First-principles data

With DFT-PBE, we obtain for Fe4Co3Pt (space group Cmmm) (+2% uniaxial strain along [010]) a volume of 12.2 Å3/atom.

Calculations on PtNi3 (space group R-3m) (spins alternating (11-20) planes) with DFT-PBEsol yield a maximum spin magnetic moment on a single atom of 0.147 μB and a relative energy E_rel (FM-initialized state taken as zero) of 49.69 meV per Ni atom.

With PBE+D3(BJ), we obtain for InS (space group R3m) a crystal density of 4.659 g/cm^3, an average nearest-neighbour interatomic distance of 2.533 angstrom, an a of 3.879 angstrom, a c of 24.10 angstrom and an average of the 3 shortest interatomic distances from the S site of 2.533 angstrom. As measured, InS (orthorhombic, Pnnm) has a density of 5.2 g/cm³ (298 K).

With DFT (LDA), we obtain for Sr2ZrRuO6 (space group I4/m) an electronic DOS in a window of about ±0.2 eV centered on the Fermi energy of 0.301 states/eV per atom, a spin polarization near the Fermi level of -76.03 % and a maximum spin magnetic moment on a single atom of 1.312 μB.

With DFT-HSE06, we obtain for ordered Ge0.1Si0.9 (space group R3m) a calculated bandgap of 1.12 eV.

With DFT (LDA), we obtain for a 2D form of SiF4 a valence band maximum below the vacuum level of 11.02 eV.

With DFT-PBEsol, we obtain for ordered Ta0.5Nb0.5Ru3 (space group P4/mmm) (+1.5% uniaxial strain along [100]) an electronic DOS in a window of about ±0.2 eV centered on the Fermi energy of 1.143 states/eV per atom and a uniaxial stress σ (positive in tension) of 4.005 GPa.

Calculations on chalcopyrite CdGeAs2 (+0.75% biaxial strain in the (001) plane) with MACE-MPA-0 (machine-learned potential) yield an energy relative to the unstrained structure of 0.577 meV atom⁻¹ and an average of the two in-plane principal stresses (tension taken as positive) of 0.469 GPa.

Calculations on TiNb3Co4 (space group P4/mmm) (+2% biaxial strain in the (001) plane, other dimensions held) with PW91 yield a calculated bandgap of 0.00 eV.

Calculations on a 2D form of GeBiSbTe4 with HSE06@PBE (remark: doubtful) yield an electron affinity χ of 4.75 eV.

Calculations on Ag3In2Sn (space group P4/mmm) with MACE-MPA-0 (machine-learned potential) yield a bulk modulus B of 54 GPa.

Calculations on ordered GaTe0.25Se0.75 (space group P3m1) (+1.2% uniaxial strain along [11-20]) with SevenNet-l3i5+D3(BJ) (machine-learned potential) yield a lowest optical phonon frequency at Γ (imaginary shown as negative) of 14.81 1/cm.

With SevenNet-l3i5 (machine-learned potential), we obtain for Hf2AlC3 (space group P-3m1) a heat of formation of -0.43 eV atom⁻¹.

With optB88-vdW, we obtain for hexagonal Y2O3 (space group P-3m1) a calculated min. direct gap of 4.521 eV. Measurements on Y2O3 (bixbyite, Ia-3) find a band gap of 5.5 eV.

With SevenNet-0 (machine-learned potential), we obtain for rock-salt ScN (space group Fm-3m) a volume of 11.5 Å3/atom. Experimentally, it has a volume of 10.94 Å³/atom (diffraction).

Calculations on CoAg (space group P3m1) (no spin) with DFT (LDA) yield a volume of 13.1 Å3/atom.

With DFT-r2SCAN, we obtain for CuAu-ordered Al0.5Ga0.5As (space group P-4m2) (-0.5% uniaxial strain along [100]) a volume of 22.8 Å3/atom.

Calculations on BaFCl (space group F-43m) (on the lattice of SrFCl) with PET-OMAD-S (machine-learned potential) yield a lowest optical phonon frequency at Γ (imaginary shown as negative) of 156.8 1/cm.

Calculations on CuPO2 (space group P4mm) with DFT-PBEsol yield a calculated bandgap of 0.00 eV.

With PBE+D3(BJ), we obtain for NbW3S7Se (space group Pm) (-2% biaxial strain in the (001) plane) an a of 5.448 angstrom, a length of lattice vector b of 3.143 angstrom, a c of 12.13 angstrom, a crystal density of 7.576 g/cm^3, an average nearest-neighbour interatomic distance of 2.412 angstrom and a shortest center-to-vertex distance in the W coordination polyhedron of 2.396 angstrom.

With PET-OMat-S (machine-learned potential), we obtain for Pb3Si3C2 (space group P3m1) a volume of 20.0 Å3/atom.

Calculations on ZrTiSi2 (space group Cmmm) with vdW-DF-cx yield an electronic DOS in a window of about ±0.2 eV centered on the Fermi energy of 0.536 states/eV per atom.

With SCAN, we obtain for TiOF (space group R-3m) an electronic DOS in a window of about ±0.2 eV centered on the Fermi energy of 0.626 states/eV per atom, a spin polarization near the Fermi level of 100 % and a maximum spin magnetic moment on a single atom of 0.955 μB.

Calculations on NaCl-type LaS with MS2 yield a bulk modulus B of 87 GPa. In experiments on it, the bulk modulus is 89 GPa (powder, synchrotron X-ray diffraction in a diamond anvil cell).